DFT results

* Mg2Au4Sn (space group C2/m, no. 12), gallium replacing gold (next to 8 Au and 6 Mg), 1 of 24 replaced: hybrid DFT (HSE06) density of states N(E) averaged over approximately E_F ± 0.4 eV 0.226 states/eV per atom
* La2Zn4InGa (space group Pmm2): WC (remark: doubtful: it includes the strain energy of another functional's geometry) alloy formation enthalpy from the Pmma parent compounds LaZn2In and LaZn2Ga 11.61 meV per atom
* Cs2IrClBr5 (space group I4mm, no. 107), (100) surface, 14.7 Å thick layer: hybrid DFT (HSE06) (remark: doubtful: it includes the strain energy of another functional's geometry) surface energy 0.08 J/m2
* Pt2Ni3CuAl6 (space group Cm, no. 8), cobalt replacing platinum (next to 8 Al, 1 Cu, 4 Ni and 1 Pt), 1 of 6 replaced: DFT (PBEsol) ΔE_sub 0.79 eV
* ordered Ba0.5Sr0.5O (space group P-6m2, no. 187): DFT (r2SCAN) formation energy -2.84 eV/atom
* AgAlTe2 (space group P21/c): DFT (PBEsol) electron band mass 0.11 m₀
* SrPd4Bi2, (001) film, about 11 Å thick (on the ordered crystal's own axes), with Sn for the outermost Bi: DFT (LDA) density of states N(E) averaged over approximately E_F ± 0.2 eV 0.573 states/eV per atom
* ordered Sn0.5Si0.5O2 (space group Cmmm, no. 65), (010) surface, 12.9 Å thick layer: DFT (LDA) (remark: doubtful: it includes the strain energy of another functional's geometry) surface energy 1.53 J/m2
* MoRh2Al (space group P4/mmm, no. 123), neutral oxygen interstitial defect, 32-site supercell: PBEsol+U density of states N(E) averaged over approximately E_F ± 0.4 eV 0.390 states/eV per atom
* HfS2 (space group Fd-3m, no. 227), (001) surface, 10.2 Å thick layer: DFT (PBEsol) E_vac − E_VBM 5.85 eV
* SrCaNi3 (space group P3m1, no. 156), (11-20) surface, 8.0 Å thick layer: DFT (r2SCAN) surface energy 1.05 J/m2
* Sr2LaRh (space group R3m, no. 160): DFT (PBEsol) formation energy -0.25 eV/atom
* ordered ZnS0.1Te0.9 (space group P1, no. 1): LC-ωPBE computed largest spacing between adjacent energy levels near the Fermi level 6.194 eV, computed highest occupied to lowest unoccupied eigenvalue gap 6.194 eV
* Ba2VN3 (space group Cmcm, no. 63): r2SCAN+rVV10 computed largest spacing between adjacent energy levels near the Fermi level 1.097 eV, computed highest occupied to lowest unoccupied eigenvalue gap 1.097 eV
* Rh2BiPS2 (space group P21, no. 4): hybrid DFT (HSE06) mean bond length at the Bi site for 4-fold coordination 2.581 Å, mean bond length at the P site for 4-fold coordination 2.345 Å
* YPd2Zn4 (space group P42/mnm, no. 136): optB88-vdW density of states N(E) averaged over approximately E_F ± 0.4 eV 0.378 states/eV per atom
* RhPdAs (space group P-62m, no. 189), (10-10) surface, 11.1 Å thick layer: r2SCAN+D3(BJ) work function φ 4.69 eV
* LaNi2O4 (space group I41/a, no. 88): r2SCAN+rVV10 largest on-site spin moment 0.493 μ_B
* KNa2H3Cl6 (space group C2/m, no. 12): TM (remark: doubtful) harmonic average of the effective mass of holes over crystal directions 1.358 m₀
* ordered Hf0.75Zr0.25O2 (space group I-42m, no. 121), scandium replacing zirconium, 1 of 5 replaced: hybrid DFT (HSE06) (remark: doubtful: it includes the strain energy of another functional's geometry) ΔE_sub 3.67 eV
* Sc2NO (space group R-3m, no. 166), zirconium replacing scandium, 1 of 26 replaced: DFT (r2SCAN) ΔE_sub 0.98 eV
* SrAgSi (space group P63/mmc, no. 194): DFT (r2SCAN) lattice constant a 4.341 Å, unit cell dimension c 9.269 Å
* La2Pd4As3Te (space group P-4m2), Bi substituting for As (4-fold site), 16.7% Bi: DFT (PBEsol) density of states N(E) averaged over approximately E_F ± 0.4 eV 0.447 states/eV per atom
* Sn2Te2Se (space group R-3m, no. 166): DFT (LDA) density of states N(E) averaged over approximately E_F ± 0.2 eV 0.407 states/eV per atom
* Ti2Pd5 (space group C2/c, no. 15): DFT (PBEsol) compression modulus 187 GPa
* TiV5Sn2 (space group P-4m2, no. 115), aluminum replacing tin, 1 of 8 replaced: DFT (LDA) (remark: doubtful: it includes the strain energy of another functional's geometry) ΔE_sub 0.01 eV
* hexagonal MoP: SevenNet-l3i5 (machine-learned potential) V/N 14.6 Å³ per atom [experiment: volume 14.35 Å³/atom (diffraction)]
* Ti5ZnSb2 (space group I4/mcm, no. 140), (101) surface, 11.4 Å thick layer: DFT (PBEsol) surface energy 1.74 J/m2
* Sc2AsTe (space group R-3m, no. 166): MS-PBEl density of states N(E) averaged over approximately E_F ± 0.4 eV 0.431 states/eV per atom
* HfMoCr4 (space group F-43m, no. 216), neutral vacancy on the chromium sublattice, 24-atom cell, μ_i = μ_i(pure element): hybrid DFT (HSE06) (remark: doubtful: it includes the strain energy of another functional's geometry) formation energy 1.92 eV
* Hf2Ti6C5 (space group Cm, no. 8), tantalum replacing hafnium (4-fold site), 1 of 4 replaced: DFT (PBEsol) density of states N(E) averaged over approximately E_F ± 0.4 eV 0.462 states/eV per atom
* FrAgSnCl6 (space group P312, no. 149): hybrid DFT (HSE06) ρ_calc 3.365 g/cm3, ⟨d_NN⟩ 2.615 Å, lattice constant a 6.952 Å, unit cell dimension c 7.809 Å, nearest-neighbor distance averaged over Cl atoms 2.451 Å